Calculated properties

Q: What does rigid-ion Morse (force field) give for SrCaZr2O6 (space group No. 123)?
A: The mean atomic volume is 14.2 Å³/atom.

Experimentally, unstrained LaTiO3 (Pnma) has a volume of 12.52 Å³/atom (diffraction).
Task: estimate the PBEsol result for orthorhombic LaTiO3 (space group Pnma) (+0.75% biaxial strain in the (001) plane).
Answer: mean atomic volume 12.1 Å³/atom

Q: What does rev-vdW-DF2 give for Nb2Mo2CP3 (space group No. 156)?
A: The mean atomic volume is 14.0 Å³/atom.

Q: What does MACE-MPA-0 (machine-learned potential) give for BaTiO2S (space group No. 123)?
A: The mean atomic volume is 16.4 Å³/atom.

Q: What does PBE+U give for ilmenite-type MnNiO3 (space group No. 148)?
A: The mean atomic volume is 9.9 Å³/atom.

Task: estimate the MACE-MPA-0 (machine-learned potential) result for HfGeSi4N8 (space group No. 6) (+2.25% uniaxial strain along [010]).
Answer: mean atomic volume 12.0 Å³/atom

Task: estimate the PET-OMat-S (machine-learned potential) result for TaCr3Si4 (space group No. 146) (+2% uniaxial strain along [0001]).
Answer: mean atomic volume 13.3 Å³/atom

Measurements on NbPO5 (P4/n) find a volume of 11.97 Å³/atom (298 K, diffraction).
Q: What does LAK give for NbPO5 (niobium oxide phosphate) (space group No. 15)?
A: The mean atomic volume is 12.6 Å³/atom.